Simulation summary

* N₄TaZr₄ (I4/m, no. 87), (001) biaxial strain, ε = +1%: DFT-r2SCAN V/N 13.2 A^3/atom
* Al₃Co₄Nb (P4/mmm, no. 123): DFT-r2SCAN V/N 11.9 A^3/atom
* InCuAl2O4 (P-6m2): DFT-PBEsol V/N 10.8 A^3/atom
* Pt₃Ti₅ (P4̄m2, no. 115): DFT-r2SCAN V/N 15.6 A^3/atom
* O₅PV (P4/nmm, no. 129), P4/n starting geometry: DFT-HSE06 (remark: doubtful: it relaxed to a cell whose proportions differ from the given one's by over 8%) V/N 12.6 A^3/atom [experimental value: O5PV (Pnma): volume = 11.87 Å³/atom (diffraction)]
* MgMn₂NbO₆ (P1, no. 1): r2SCAN+rVV10 V/N 10.8 A^3/atom
* Ca2MoO5 (I4mm): MACE-MPA-0+D3(BJ) (machine-learned potential) V/N 17.1 A^3/atom
* Ti2TaMoNi2 (P4mm): EAM (force field) (remark: doubtful: it relaxed to a cell whose proportions differ from the given one's by over 8%) V/N 15.2 A^3/atom
* BaLaNO (R3m, no. 160), (0001) biaxial strain, ε = -1.6%: DFT-r2SCAN V/N 19.5 A^3/atom
* CuTeBiSe (R3m): DFT-r2SCAN V/N 30.9 A^3/atom
* CdHg₄SeTe₄ (Imm2, no. 44): SevenNet-l3i5 (machine-learned potential) V/N 35.6 A^3/atom
* SrWO4 (I41/amd): DFT-PBEsol V/N 16.8 A^3/atom
* LiPbRhZr (F4̄3m, no. 216): optB88-vdW V/N 18.1 A^3/atom
* CF-type Al₂CaO₄, (001) biaxial strain, ε = +1.5%: DFT-r2SCAN V/N 9.6 A^3/atom [experimental value: unstrained Al2CaO4 (P21/c): volume = 12.76 Å³/atom (diffraction)]
* CoNi₂RuSi₈ (R3̄m, no. 166), 6 GPa: BEEF-vdW V/N 13.2 A^3/atom
* Sr4Al5La (P4/mmm): DFT-HSE06 V/N 30.1 A^3/atom
* CaMgPF (P4/nmm): SCAN+rVV10 V/N 17.6 A^3/atom
* Ir2Rh4Al3Ga3 (Pmmm), +2.4% uniaxial strain along [100]: DFT-r2SCAN V/N 13.5 A^3/atom
* Ba₂Cu₂La₂S₃Se₃ (Pm, no. 6), (001) biaxial strain, ε = +3%: DFT-r2SCAN V/N 29.1 A^3/atom
* Li₂ScSe₄Y (P2/m, no. 10): DFT (LDA) V/N 20.4 A^3/atom
* CoRu₅Sn₆ (C2/m, no. 12), (001) biaxial strain, ε = +1.2%: DFT-r2SCAN (remark: doubtful) V/N 19.7 A^3/atom
* Br₄SW (P1̄, no. 2), 0.5 GPa: HSE06+D3 V/N 30.4 A^3/atom [experimental value: Br4SW (P21/c) at ambient pressure: volume = 29.21 Å³/atom (diffraction)]
* Al₃As₂B₃N₄ (P3m1, no. 156): DFT-r2SCAN V/N 11.1 A^3/atom
* Ba₂CdNRu (P4/mmm, no. 123): r2SCAN+SOC V/N 26.1 A^3/atom
* Ta6Mo (I4/mmm): EAM (force field) V/N 17.6 A^3/atom
* MnNi5Ga4 (P4/mmm): MACE-MPA-0 (machine-learned potential) V/N 12.5 A^3/atom
* Ag₄Ca₂GaZn₃ (P4̄m2, no. 115): DFT-r2SCAN V/N 20.2 A^3/atom
* Ba₂GaInO₅ (Cm, no. 8), (001) biaxial strain, ε = +0.5%: SG4 V/N 15.9 A^3/atom
* Al₂Cu₃Ni₂Ti₃ (Pm, no. 6): DFT-r2SCAN V/N 13.5 A^3/atom
* AlAuPd₂ (P4/mmm, no. 123): PET-OMAD-S (machine-learned potential) V/N 14.8 A^3/atom
* Ca2TiRh3 (R-3m), +2.4% biaxial strain in the (11-20) plane: PET-MAD-S 1.6 (machine-learned potential) V/N 18.8 A^3/atom
* Ge₂Se₅Sn₄Te (P3m1, no. 156): DFT-r2SCAN V/N 27.2 A^3/atom